{"compound": "hexagonal FeMnSi", "space_group": "P-62m, No. 189", "system": "(10-10) face, slab thickness = 10.9 Å", "method": "HSEsol", "D(E) averaged from about 0.2 eV below to about 0.2 eV above EF [states/eV per atom]": 0.276, "spin polarization around the Fermi energy [%]": -30.70, "largest on-site spin moment [μB]": 3.822}
{"compound": "monoclinic PtSeTe", "space_group": "P2_1/m, No. 11", "system": "(010) face, slab thickness = 9.8 Å", "method": "AM05", "remark": "doubtful", "D(E) averaged from about 0.2 eV below to about 0.2 eV above EF [states/eV per atom]": 0.391}
{"compound": "orthorhombic CoGe3Pd3Zr2", "space_group": "Amm2, No. 38", "method": "PBEsol", "D(E) averaged from about 0.4 eV below to about 0.4 eV above EF [states/eV per atom]": 0.628}
{"compound": "rhombohedral CaO8P2Sr2", "space_group": "R-3m, No. 166", "system": "Ge substituting for P, 1 in every 8 substituted", "method": "DD-RSH-CAM", "remark": "doubtful: the run may have ended in a false, metastable or unconverged electronic or spin state", "calculated widest DOS gap near the Fermi level EF [eV]": 7.911, "calculated highest occupied to lowest unoccupied eigenvalue gap [eV]": 0.000, "largest on-site spin moment [μB]": 0.732}
{"compound": "monoclinic Ge3Si3V2W", "space_group": "C2, No. 5", "method": "r2SCAN", "average distance from Si to its 10 nearest neighbors [angstrom]": 2.642, "average distance from Ge to its 10 nearest neighbors [angstrom]": 2.644}
{"compound": "rhombohedral C8Hf2NbTa5", "space_group": "R3m, No. 160", "method": "PBEsol", "D(E) averaged from about 0.4 eV below to about 0.4 eV above EF [states/eV per atom]": 0.284}
{"compound": "tetragonal AuTi2", "space_group": "I4/mmm, No. 139", "system": "(001) face, slab thickness = 5.6 Å", "method": "vdW-DF-cx", "D(E) averaged from about 0.2 eV below to about 0.2 eV above EF [states/eV per atom]": 2.458}
{"compound": "Li2BaCaP2", "space_group": "P-3m1", "system": "(11-20) surface, 8.8 Å film", "method": "HSE06", "ionization potential (IP) [eV]": 3.52}
{"compound": "tetragonal Ir8Pt", "space_group": "I4/mmm, No. 139", "system": "(100) face, slab thickness = 4.1 Å", "method": "r2SCAN", "surface energy per unit area [J/m2]": 3.09}
{"compound": "CaHgSn", "system": "(10-10)-oriented film, about 8 Å thick, with silver in place of the outermost mercury", "method": "HSE06", "D(E) averaged from about 0.2 eV below to about 0.2 eV above EF [states/eV per atom]": 0.391}
{"compound": "cubic tantalum(II) oxide (TaO)", "space_group": "Pm-3m, No. 221", "system": "Mo substituting for Ta, 1 in every 12 substituted", "method": "PBEsol", "D(E) averaged from about 0.4 eV below to about 0.4 eV above EF [states/eV per atom]": 0.330, "spin polarization around the Fermi energy [%]": -1.30, "total spin moment ms of the cell [μB]": 0.815, "largest on-site spin moment [μB]": 0.505}
{"compound": "monoclinic Al4As6BiGa4Sb", "space_group": "Pm, No. 6", "method": "AM05", "remark": "doubtful: it includes the strain energy of another functional's geometry", "enthalpy of formation [eV/atom]": -0.24}
{"compound": "MoNi5Pt6", "system": "(001)-oriented film, approximately 11 Å in thickness, {110}-oriented in the parent tetragonal frame, palladium in place of the outermost nickel", "method": "HSE06", "calculated E_gap [eV]": 0.00}
{"compound": "monoclinic Al2As4Ba2Mg", "space_group": "C2/m, No. 12", "method": "HSE06", "calculated direct gap Eg,dir [eV]": 1.171, "orientationally averaged effective hole mass (harmonic average) [m_0]": 0.468}
{"compound": "gamma-Ba4O9Ta2", "space_group": "P6_3/m, No. 176", "system": "Sn substituting for Ta, 1 in every 4 substituted", "method": "r2SCAN", "cell length a [angstrom]": 6.109, "cell length c [angstrom]": 16.60, "average distance from the dopant site to its 3 nearest neighbors [angstrom]": 2.005, "change in average atomic volume [%]": 0.898}
{"compound": "hexagonal Mo3Se6Te2W", "space_group": "P-6m2, No. 187", "system": "P substituting for Te, 1 in every 6 substituted", "method": "rVV10", "substitutional energy [eV]": 0.02}
{"compound": "rhombohedral F2TlV", "space_group": "R-3m, No. 166", "system": "(11-20) face, slab thickness = 8.2 Å", "method": "HSEsol", "largest on-site spin moment [μB]": 2.433}
{"compound": "TaCr2", "space_group": "Fd-3m", "system": "Ru substituting for Cr, 1 in 16", "method": "PBEsol", "D(E) averaged from about 0.4 eV below to about 0.4 eV above EF [states/eV per atom]": 1.125}
{"compound": "Pt2Al3", "space_group": "P-3m1", "system": "Na substituting for Al (6-fold site), 1 in 18", "method": "HSE06", "D(E) averaged from about 0.4 eV below to about 0.4 eV above EF [states/eV per atom]": 0.175}
{"compound": "TiNb4", "space_group": "C2/m", "system": "(100) surface, 6.7 Å film", "method": "r2SCAN", "surface energy per unit area [J/m2]": 2.51}
{"compound": "monoclinic AlBiCa2O6", "space_group": "P2_1/c, No. 14", "system": "(010) face, slab thickness = 11.1 Å", "method": "HSE06", "surface energy per unit area [J/m2]": 1.28}
{"compound": "alpha-copper(I) gallium oxide", "system": "Al substituting for Ga, 14.3% Al-doped", "method": "TASK", "calculated widest DOS gap near the Fermi level EF [eV]": 1.939, "calculated highest occupied to lowest unoccupied eigenvalue gap [eV]": 1.939, "experiment": "undoped CuGaO2 (R-3m): band gap = 2.55 eV (powder, optical absorption)"}
{"compound": "tetragonal Cd2Se4Sn", "space_group": "I-4, No. 82", "method": "HSE06", "calculated widest DOS gap near the Fermi level EF [eV]": 1.709, "calculated highest occupied to lowest unoccupied eigenvalue gap [eV]": 1.709}
{"compound": "monoclinic N5Nb3Ti2", "space_group": "C2/m, No. 12", "method": "r2SCAN+D3(BJ)-ATM", "atomic volume [Å^3/atom]": 10.2}
{"compound": "triclinic As3Nb4P3Ta2", "space_group": "P1, No. 1", "system": "Zr substituting for Nb (site 3 of 4), 1 in every 16 substituted", "method": "r2SCAN+SOC", "remark": "doubtful: it includes the strain energy of another functional's geometry", "substitutional energy [eV]": -0.51}
{"compound": "MnPt7Si2", "space_group": "I4/mmm", "system": "(100) surface, 3.9 Å film", "method": "r2SCAN", "remark": "not the ground state", "D(E) averaged from about 0.2 eV below to about 0.2 eV above EF [states/eV per atom]": 0.396, "spin polarization around the Fermi energy [%]": -9.80, "largest on-site spin moment [μB]": 4.292}
{"compound": "MoPt5", "space_group": "P-62m", "system": "(10-10) surface, 12.4 Å film", "method": "PET-OMat-S (machine-learned potential)", "surface energy per unit area [J/m2]": 1.86}
{"compound": "skutterudite iridium triarsenide", "system": "Pb substituting for As, 1 in every 24 substituted", "method": "r2SCAN", "cell length a [angstrom]": 8.565, "average distance from the dopant site to its 4 nearest neighbors [angstrom]": 2.659, "change in average atomic volume [%]": 1.819}
{"compound": "GaAl3As4", "space_group": "Cm", "system": "B substituting for Ga (site 1 of 2), 1 in 4", "method": "PBEsol+D3", "calculated widest DOS gap near the Fermi level EF [eV]": 1.041, "calculated highest occupied to lowest unoccupied eigenvalue gap [eV]": 1.041, "experiment": "undoped Ga0.25Al0.75As (alloy, F-43m): band gap = 2.0 eV (300 K, indirect, Schottky barrier photoresponse)"}
{"compound": "stannic sulfide (SnS2)", "system": "two-dimensional (2D) nanosheet", "method": "PBEsol", "calculated E_gap [eV]": 1.52}
{"compound": "monoclinic CuInY4", "space_group": "P2_1/m, No. 11", "system": "(110) face, slab thickness = 8.3 Å", "method": "N12", "remark": "doubtful: the cells may differ in a second way, such as a distortion that only some of them made, so their differences needn't come from the stated change", "work function Φ [eV]": 2.98}
{"compound": "tetragonal triuranium silicide (U3Si)", "space_group": "I4/mcm, No. 140", "system": "(101) face, slab thickness = 9.7 Å", "method": "PBEsol", "surface energy per unit area [J/m2]": 1.93}